Calculated properties

We ran PET-OMAD-S (machine-learned potential) on rhombohedral ordered Cd0.4Hg0.4Zn0.2S (R3m) (+1.5% isotropic strain within the (0001) plane) and found that its cell volume per atom is 24.2 Å³ per atom.

When trigonal Al2InN3 (P3m1) (1.5 GPa) is calculated with PET-OMAD-S (machine-learned potential), the cell volume per atom is 12.0 Å³ per atom.

When BaCa2LaIr (P4/mmm) is calculated with MACE-MPA-0 (machine-learned potential), the cell volume per atom is 38.2 Å³ per atom.

We ran GAM on Ba2Mg2P2O (I4/mmm) and found that its cell volume per atom is 23.3 Å³ per atom.

We ran DFT-r2SCAN on tetragonal InRhHf4 (P4/mmm) (+2.4% isotropic strain within the (001) plane) and found that its cell volume per atom is 20.5 Å³ per atom.

When cubic ZnNiCoZr (F-43m) (uniaxial strain ∥ [111]: -0.5%) is calculated with DFT-PBEsol, the cell volume per atom is 13.4 Å³ per atom.

We ran rVV10 on 1T-VSe2 and found that its cell volume per atom is 20.8 Å³ per atom.

We ran HISS on monoclinic Pd4Ge (P2/m) and found that its cell volume per atom is 15.7 Å³ per atom.

We ran r2SCAN50 on rhombohedral Ga2CO (R-3m) and found that its cell volume per atom is 10.5 Å³ per atom.

When TiGeP2O (Cc) is calculated with CAM-B3LYP+SOC, the cell volume per atom is 22.6 Å³ per atom.

We ran PET-OMat-S (machine-learned potential) on trigonal AlIn2P2As (P3m1) and found that its cell volume per atom is 25.4 Å³ per atom.

When VAu2 (Immm) is calculated with DFT-PBEsol (remark: not the ground state), the cell volume per atom is 15.9 Å³ per atom. Experimentally, VAu2 (Cmcm) has a volume of 15.93 Å³/atom (diffraction).

We ran DFT-r2SCAN on Nb3HfCN3 (P4mm) and found that its cell volume per atom is 11.1 Å³ per atom.

We ran DFT (LDA) on cubic RhVSb (F-43m) and found that its cell volume per atom is 17.6 Å³ per atom.

When rhombohedral TiSrO3 (R-3) is calculated with DFT-r2SCAN, the cell volume per atom is 13.2 Å³ per atom. Experiment gives TiSrO3 (Pm-3m) a volume of 11.91 Å³/atom (diffraction).

We ran DFT-PBEsol on NiAs-type BaO and found that its cell volume per atom is 20.1 Å³ per atom.

When orthorhombic Cu2Pd3Ge (Cmmm) (uniaxial strain ∥ [010]: -3%) is calculated with SOGGA, the cell volume per atom is 13.2 Å³ per atom.

We ran DFT-r2SCAN on monoclinic ordered AlSb0.25P0.75 (P21) and found that its cell volume per atom is 20.7 Å³ per atom.

We ran DFT-PBEsol on rhombohedral Lu4Ba3O9 (R32) (+1% isotropic strain within the (0001) plane) and found that its cell volume per atom is 16.1 Å³ per atom. Measurements on unstrained Lu4Ba3O9 (R3) find a volume of 16.24 Å³/atom (diffraction).

We ran MACE-MPA-0 (machine-learned potential) on tetragonal IrMo2 (I4/mmm) and found that its cell volume per atom is 15.3 Å³ per atom.

When tetragonal ordered ZnGe0.5Si0.5P2 (I-42m) is calculated with PET-OMat-S (machine-learned potential), the cell volume per atom is 19.9 Å³ per atom.

We ran WC on tetragonal ordered Cs0.5Rb0.5HCl2 (I422) and found that its cell volume per atom is 28.0 Å³ per atom.

We ran DFT-PBEsol on rhombohedral ordered SnS0.25Se0.5Te0.25 (R3m) and found that its cell volume per atom is 26.7 Å³ per atom.

When monoclinic BiIn2SbSe4 (P2/m) is calculated with r2SCAN+SOC, the cell volume per atom is 27.3 Å³ per atom.